DFT results

Ti2Mo2Cu (I4/mmm, No. 139) by WC → density of states N(E) averaged over approximately EF ± 0.2 eV 1.014 states/eV per atom
Fr2K3Cl5 (C2/m, No. 12) by r2SCAN → effective mass of electrons 0.42 m₀
MnBeZn2O4 (I-42m, No. 121), -1.6% uniaxial strain along [110] by r2SCAN → V/N 11 Å^3/atom
Ga2AlB2Sb5 (R3m, No. 160) by MACE-MPA-0 (machine-learned potential) → ΔHf 0.2 eV atom⁻¹
PtZn2Ga (P4/mmm, No. 123) by r2SCAN (remark: doubtful) → average electron speed at the Fermi level 10.14 10⁵ m/s
Pb3GeSe4 (P4/mmm, No. 123), on the lattice of Pb3SnSe4 by r2SCAN → mean NN distance 2.976 Å, mean distance d_avg of the 6 nearest atoms from the Ge site 3.010 Å
VMoSe3Te (P3m1, No. 156) by PBEsol+SOC → density of states N(E) averaged over approximately EF ± 0.2 eV 0.331 states/eV per atom, largest atomic spin magnetic moment 0.859 μB, highest atom-resolved orbital moment mL in absolute value 0.008 μB
D019 Fe3Sn (P63/mmc), -1.2% biaxial strain in the (0001) plane by SCAN+rVV10 → density of states N(E) averaged over approximately EF ± 0.2 eV 0.562 states/eV per atom, spin polarization around the Fermi energy -28.74 %, largest atomic spin magnetic moment 2.654 μB, strain energy Es 2.175 meV per atom, average in-plane stress (tensile positive) -2.582 GPa; vs observed: unstrained Fe3Sn (P63/mmc): ordered moment = 2.27 μB (single crystal, for Fe, 2 K, SQUID saturation magnetisation per Fe)
MoPAs (Cmc21, No. 36), -0.75% biaxial strain in the (001) plane by PBEsol → frequency of the lowest Γ-point optical mode (negative values denote imaginary frequencies) 146.7 1/cm
TiMoGeC3 (P3m1, No. 156), -1.6% biaxial strain in the (0001) plane by LDA → density of states N(E) averaged over approximately EF ± 0.4 eV 0.209 states/eV per atom
CsKLa2O4 (P-6m2, No. 187) by PBEsol → long-wavelength refractive index n∞ averaged over polarisation directions 1.998, refractive index difference ne − no -0.151
CuAl (Pm-3m), +2.4% biaxial strain in the (001) plane, other dimensions held by HISS (remark: doubtful) → strain energy Es 10.17 meV per atom
ScRhGa5 (P4/mmm, No. 123) by PBEsol → bulk modulus 104 GPa
TiPdS2 (P-6m2, No. 187) by HSE06 → density of states N(E) averaged over approximately EF ± 0.2 eV 0.698 states/eV per atom, average electron speed at the Fermi level 2.731 10⁵ m/s
Mg2Zr3O8 (C2/m, No. 12) by LDA → V/N 13 Å^3/atom
Ag2AsS3 (Imm2, No. 44), -3% biaxial strain in the (100) plane by r2SCAN (remark: doubtful) → strain energy Es 10.30 meV per atom
YNiP2 (I-4m2) by LDA → density of states N(E) averaged over approximately EF ± 0.2 eV 0.308 states/eV per atom, average electron speed at the Fermi level 6.124 10⁵ m/s
MgMoNi2C (P4/mmm), on the lattice of MgFeNi2C by r2SCAN → density of states N(E) averaged over approximately EF ± 0.2 eV 0.586 states/eV per atom, spin polarization around the Fermi energy -58.23 %, largest atomic spin magnetic moment 0.407 μB
Cu2HgPbSe2Te2 (Fmm2, No. 42) by r2SCAN → ΔHf -0.2 eV atom⁻¹
Sr5MgO6 (C2/m, No. 12), +2% biaxial strain in the (100) plane by r2SCAN+D3(BJ)-ATM (remark: without LO-TO splitting) → top zone-centre optical mode 456 1/cm
Ti2Au3 (P4/nmm, No. 129) by r2SCAN → a 3.389 Å, c-axis lattice parameter 14.67 Å, ρ 13.53 g cm⁻³, mean NN distance 2.771 Å
Li2Ca2BrCl5 (P1) by r2SCAN → mean clamped-ion dielectric constant 2.788, long-wavelength refractive index n∞ averaged over polarisation directions 1.670
CsLiTeCl6 (P312) by r2SCAN → effective mass of electrons 2.06 m₀
YCuZn (Cmcm, No. 63) by r2SCAN → density of states N(E) averaged over approximately EF ± 0.2 eV 0.573 states/eV per atom, orientationally averaged unscreened plasma frequency 4.641 eV, direction-averaged ρλ 13.50 10⁻¹⁶ Ω m²
LiHg2BSe4 (I-4, No. 82), +3% biaxial strain in the (001) plane, other dimensions held by r2SCAN+D3(BJ)-ATM (remark: doubtful) → mean clamped-ion dielectric constant 8.915, long-wavelength refractive index n∞ averaged over polarisation directions 2.986
CaMg6La (P-6m2, No. 187) by r2SCAN-L → density of states N(E) averaged over approximately EF ± 0.2 eV 0.832 states/eV per atom
PbGeS2 (R-3m) by HSE06 → calculated lowest direct band-gap energy E_dir 0.473 eV
ScNiCuZn (F-43m, No. 216) by r2SCAN → V/N 14 Å^3/atom
Li2Tl2STe3 (C2, No. 5), +1% biaxial strain in the (001) plane, other dimensions held by r2SCAN → frequency of the lowest Γ-point optical mode (negative values denote imaginary frequencies) 40.20 1/cm
InGaPSb (Pmn21, No. 31) by PET-OMat-S (machine-learned potential) (remark: metallic, and in good metals electrons carry most of the heat; the lattice part leaves out scattering by electrons, so may be too high) → κl,avg (300 K) 8.498 W/mK, isotropic average of the lattice thermal conductivity tensor at 300 K in the absence of isotopic disorder 8.564 W/mK
MgLaAu2Zn2 (P-3m1) by vdW-DF2 → density of states N(E) averaged over approximately EF ± 0.2 eV 0.627 states/eV per atom, Voigt–Reuss–Hill shear modulus 12.15 GPa, Hill Young's modulus EH 33.98 GPa, single-crystal elastic constant C11 92.64 GPa, single-crystal elastic constant C12 58.45 GPa, single-crystal elastic constant C13 34.60 GPa
rock-salt zirconium mononitride (Fm-3m, No. 225), +2.25% shear strain between [001] and [110] by PBEsol → calculated Eg 0.0 eV; vs observed: unstrained ZrN (Fm-3m): band gap = 0 eV (a metal, no gap)